Within r2SCAN+rVV10, tetragonal PbHgSiTe4 (space group I-4, no. 82) is found to have an atomic volume of 32.4 Å³ per atom.
hexagonal K5CuSb2 (space group P63/mmc, no. 194) was studied in r2SCAN+rVV10, where its atomic volume equals 37.9 Å³ per atom.
orthorhombic Zn2InGe2As5 (space group C2221, no. 20) was studied in r2SCAN+rVV10, where its atomic volume equals 23.4 Å³ per atom.
Within r2SCAN, hexagonal BaAuSb (space group P63/mmc, no. 194) is found to have an atomic volume of 31.3 Å³ per atom. As measured, it has a volume of 30.23 Å³/atom (diffraction).
Within r2SCAN, K2PdBr3F (space group Amm2) is found to have an atomic volume of 28.3 Å³ per atom.
Within HSE06+D3, InGaTe2 (space group P63mc) is found to have an atomic volume of 31.2 Å³ per atom.
orthorhombic CaO2 (space group Cmce, no. 64) was studied in r2SCAN, where its atomic volume equals 12.6 Å³ per atom.
orthorhombic CrSbS3 (space group Pnma, no. 62) was studied in r2SCAN, where its atomic volume equals 20.9 Å³ per atom.
Y6UO12 (space group R-3) was studied in r2SCAN, where its atomic volume equals 14.1 Å³ per atom.
Within BEEF-vdW, monoclinic Bi2Si2O7 (space group C2/m, no. 12) is found to have an atomic volume of 14.5 Å³ per atom.
trigonal CsLiMgAs (space group P-3m1, no. 164) was studied in r2SCAN, where its atomic volume equals 32.1 Å³ per atom.
hexagonal YV3B2 (space group P6/mmm, no. 191) was studied in PBEsol, where its atomic volume equals 13.0 Å³ per atom.